Simulation summary

| formula | space group | case | method | remark | result | observed |
|---|---|---|---|---|---|---|
| WSiO4 | Pmmm, #47 | Pmm2 ordering, 50% unlike pairs | CHGNet 0.3.0 (machine-learned potential) | doubtful: a label or description may not fit the structure that was computed | E − E(I41md ordering) 26.52 meV per atom | - |
| C4H5N3O2 | P1 | +2% uniaxial strain along [010] | HSE06+D3 | - | lattice parameter a 3.964 Å; b-axis length 5.804 Å; unit-cell edge length c 6.119 Å; density ρ 1.555 g/cm³; ⟨d_NN⟩ 1.169 Å; smallest first-neighbour distance of carbon 1.079 Å | C4H5N3O2 (P1): a = 3.898, b = 5.723, c = 6.267 Å (single crystal, 104.8 K, single-crystal X-ray diffraction, on the paper's own axes) |
| Ba2MgWO6 (barium magnesium tungstate) | P4/mmm, #123 | P4/mmm ordering, 33% unlike pairs | PBEsol | - | cell volume per atom 13.5 Å3/atom | Ba2MgWO6 (Fm-3m): volume = 13.35 Å³/atom (diffraction) |
| Ti3V2Co3 | Immm | - | MACE-MPA-0 (machine-learned potential) | - | polycrystalline shear modulus in the Voigt-Reuss-Hill approximation 56.39 GPa; isotropic Young's modulus in the Voigt–Reuss–Hill (VRH) scheme 153.3 GPa; VRH Poisson's ratio 0.359; speed of sound (longitudinal, polycrystalline) 6.239 km/s; speed of sound (shear waves, polycrystal) 2.927 km/s; Debye temperature derived from elastic moduli 413.9 K | - |
| Ta7Co | Pm-3, #200 | - | PBEsol | - | cell volume per atom 17.0 Å3/atom | - |
| Cu2HgGeS3Se | Cm, #8 | - | PET-OMAD-S (machine-learned potential) | - | polycrystalline shear modulus in the Voigt-Reuss-Hill approximation 24.31 GPa; isotropic Young's modulus in the Voigt–Reuss–Hill (VRH) scheme 65.55 GPa; VRH Poisson's ratio 0.348; speed of sound (longitudinal, polycrystalline) 4.203 km/s; speed of sound (shear waves, polycrystal) 2.028 km/s; Debye temperature derived from elastic moduli 249.2 K | - |
| Nb2V2PdIn | Cmm2 | -0.8% uniaxial strain along [010] | PBEsol | - | electronic density of states near the Fermi level (within about 0.4 eV) 0.824 states/eV per atom; strain energy 0.808 meV per atom; uniaxial stress (+ tensile, − compressive) -1.709 GPa | - |
| KAgPtF6 | P312, #149 | under biaxial strain of +2% in the (0001) plane | PBEsol | - | calculated E_g (direct) 2.163 eV | - |
| LaLuO3 (lanthanum lutetium oxide) | R-3c, #167 | - | MACE-MPA-0 (machine-learned potential) | without LO-TO splitting | highest optical phonon frequency at Γ 633 cm^-1 | - |
| Ru3AlCo3 | R3m | - | PBEsol | not the ground state | enthalpy of formation 0.09 eV/atom | - |
| Y2ScAlO6 | R-3 | - | LDA+U | - | calculated E_g (direct) 4.265 eV | - |
| TiWNiAl5 | P2, #3 | uniaxial [010] strain of +1.5% | EAM (force field) | doubtful: it relaxed to a cell whose proportions differ from the given one's by over 8% | cell volume per atom 16.2 Å3/atom | - |
| rock salt tin monotelluride | - | uniaxial [111] strain of +1.5% | TM | - | reflectance R at λ = 589 nm 70.97 %; index of refraction at 589 nm 3.077; k (589 nm) 5.077; index of refraction at 193 nm 1.294; k (193 nm) 2.261 | unstrained SnTe (Fm-3m): refractive index = 6.5 (at 1000 nm, 298 K) |
| ReTi2S2Se4 | P3m1, #156 | - | SOGGA | doubtful: it includes the strain energy of another functional's geometry | enthalpy of formation -0.75 eV/atom | - |
| BaHfAs2 | P63/mmc, #194 | - | vdW-DF2 | - | enthalpy of formation -1.06 eV/atom | - |
| Zn2SSe | R3m, #160 | under an applied pressure of 3 GPa | r2SCAN | - | electron effective mass m* 0.17 mₑ | - |
| Au2CuSn | Fm-3m, #225 | - | r²SCAN+rVV10 | - | cell volume per atom 17.5 Å3/atom | - |
| Y6ScGaN8 | P2/m, #10 | - | SCAN | doubtful: it includes the strain energy of another functional's geometry | enthalpy of formation -1.75 eV/atom | - |
| CoFe2Si | Fm-3m, #225 | - | MACE-MPA-0 (machine-learned potential) | - | bulk modulus 189 GPa | - |
| Mo4InAlC2 | P-6m2 | - | WC | - | electronic density of states near the Fermi level (within about 0.2 eV) 0.574 states/eV per atom | - |
| LuAg5 | C2/m, #12 | - | r2SCAN | - | Debye temperature derived from elastic moduli 202.4 K | - |
| Ca6As3P | Cm, #8 | in the Sr6As3P lattice | LDA | - | electron effective mass m* 0.15 mₑ | - |
| Mo2Si | P-31m, #162 | - | r2SCAN | - | electronic density of states near the Fermi level (within about 0.2 eV) 0.421 states/eV per atom | - |
| Cu2HgSnS2Se2 | P1, #1 | under an applied pressure of 2 GPa | PBEsol | - | cell volume per atom 21.9 Å3/atom | - |